LDA gives the (11-20) surface plane of ZrMoCN (P3m1, #156) (4.5 Å film) a work function of 3.95 eV. LDA gives a slab cut parallel to the (010) plane of NiGe (about 10 Å thick, with Pd for the outermost Ni) a work function of 4.97 eV. PBE predicts that a slab cut parallel to the (001) plane of Ir (about 10 Å thick, with Pt for the outermost Ir) has a work function of 5.47 eV. rSCAN predicts that the (100) surface of LiFeP (P4/nmm) (5.5 Å film) (remark: doubtful) has a work function of 4.42 eV. When NbN (phase not stated) is measured, the work function is 3.92 eV. PBE gives the (11-20) surface plane of WC-type NbN (8.9 Å film) a work function of 4.06 eV. r²SCAN predicts that the (11-20) surface plane of Re3N (P-6m2, #187) (4.2 Å film) has a work function of 4.51 eV. PBE gives the (001) surface plane of FeSi-type RuGe (7.2 Å film) a work function of 4.61 eV. LDA gives a slab cut parallel to the (010) plane of ordered NiGe0.5Si0.5 (about 12 Å thick (on the ordered crystal's own axes)) a work function of 4.68 eV. PBEsol gives a slab cut parallel to the (110) plane of IrAl (about 11 Å thick, with Pt for the outermost Al) a work function of 5.73 eV. Experimentally, Ge (Fd-3m) has a work function of 4.79 eV (single crystal, (111) face, freshly cleaved surface). r²SCAN gives the (111) surface of simple cubic Ge (Pm-3m) (4.6 Å film) a work function of 3.73 eV. PBEsol predicts that the (10-10) surface plane of HfTaC2 (R-3m, #166) (3.7 Å film) has a work function of 3.34 eV. Experimentally, the (111) surface of Au (Fm-3m) has a work function of 5.31 eV ((111) face). PBE predicts that the (111) surface plane of Au (18.8 Å film) has a work function of 5.07 eV. When the (110) surface of W (Im-3m) is measured, the work function is 5.22 eV (single crystal, (110) face, field emission). optB88-vdW predicts that the (110) surface plane of W (11.3 Å film) has a work function of 4.99 eV. Experimentally, TiSi2 (Fddd) has a work function of 3.95 eV. PBEsol predicts that the (001) surface plane of C54 TiSi2 (Fddd, #70) (8.5 Å film) has a work function of 3.77 eV. PBE gives the (100) surface plane of WGeSi (I4mm, #107) (6.6 Å film) a work function of 4.85 eV. r²SCAN gives the (110) surface plane of MnFe2Co (P4mm, #99) (6.0 Å film) a work function of 4.68 eV. rev-vdW-DF2 predicts that the (001) surface plane of Hf2TiN3 (Immm, #71) (14.0 Å film) has a work function of 3.76 eV. Measurements on Ti (P63/mmc) find a work function of 4.33 eV (clean surface in vacuum). PBE predicts that the (111) surface plane of fcc Ti (19.0 Å film) has a work function of 4.47 eV. PBE predicts that the (110) surface of PtNiCu2 (Pmm2) (8.5 Å film) has a work function of 5.16 eV. PBEsol gives the (001) surface plane of MnAs (Pnma, #62) (11.9 Å film) a work function of 4.75 eV. Measurements on the (111) surface of Cu (Fm-3m) find a work function of 4.94 eV (fcc, (111) face, photoemission spectral width with He I). r²SCAN predicts that the (111) surface plane of Cu (16.8 Å film) has a work function of 4.78 eV. In the lab, MoTe2 (1T' (monoclinic), P21/m) shows a work function of 4.5 eV (film, UPS). LDA predicts that a sheet of MoTe2 (P21/m) (2 layers) has a work function of 4.72 eV. r²SCAN predicts that the (010) surface plane of MnFe2Co2 (Imm2, #44) (6.9 Å film) (remark: doubtful) has a work function of 4.60 eV. PBEsol predicts that a slab cut parallel to the (110) plane of MgAg2La (about 10 Å thick (on the ordered crystal's own axes), with Pb for the outermost La) has a work function of 3.78 eV.